Calculated properties

Al2NiSr (space group Cmcm) | r2SCAN | volume: 20.9 Å^3/atom
Al7BN8 (space group Cm) | r2SCAN | volume: 9.8 Å^3/atom
Ca3CoMnO6 (space group C2/c) | r2SCAN+U+rVV10 | volume: 11.4 Å^3/atom [expt.: Ca3CoMnO6 (R-3c): volume 11.58 Å³/atom (diffraction)]
K2Se5Sn2 (space group C2/c) | r2SCAN+rVV10 | volume: 29.7 Å^3/atom
Hg3Tl (space group Pm-3m) | r2SCAN | volume: 27.3 Å^3/atom [expt.: volume 24.72 Å³/atom (diffraction)]
Cu2HfIn (space group P6_3/mmc) | r2SCAN | volume: 16.3 Å^3/atom
CrPSe4 (space group C2/m) | r2SCAN+rVV10 | volume: 23.5 Å^3/atom
Bi3LuNb12O36 (space group Cm) | r2SCANh | volume: 12.6 Å^3/atom
In2GeTe (space group I-42d) | r2SCAN | volume: 32.7 Å^3/atom
BiIrO4 (space group P2_1/c) | r2SCAN | volume: 12.6 Å^3/atom
AgCu2PS4 (space group Pmn2_1) | r2SCAN | volume: 18.5 Å^3/atom
D019 Mg0.25Cd0.75 | r2SCAN | volume: 21.0 Å^3/atom [expt.: volume 21.22 Å³/atom (diffraction)]
FeNi15O32Si8 (space group C2/m) | HSE06 | volume: 9.3 Å^3/atom
Ni7PtSi8 (space group P-1) | PBEsol | volume: 12.2 Å^3/atom
Se4Tb3 (space group I-43d) | r2SCAN+rVV10 | volume: 23.3 Å^3/atom [expt.: volume 23.60 Å³/atom (diffraction)]
CdCu2GeSe3Te (space group Cm) | r2SCAN+rVV10 | volume: 24.1 Å^3/atom
ZnNi4O5 (space group C2/m) | r2SCAN | volume: 9.2 Å^3/atom
Y3BiS6 (space group P21) | r2SCAN | volume: 24.1 Å^3/atom
O4Sc2Sr (space group Cmcm) | r2SCAN+rVV10 | volume: 12.5 Å^3/atom
Cu3S4Si (space group Pmn2_1) | HSE06 | volume: 17.9 Å^3/atom
Al2GeS (space group I-42d) | r2SCANh | volume: 21.8 Å^3/atom
CuLuTe2 (space group P3m1) | r2SCAN+rVV10 | volume: 27.0 Å^3/atom
SrGd2BeO5 (space group Pna21) | r2SCAN | volume: 12.1 Å^3/atom
Hf3N4 (space group Pnma) | r2SCAN | volume: 11.5 Å^3/atom [expt.: Hf3N4 (I-43d): volume 10.75 Å³/atom (diffraction)]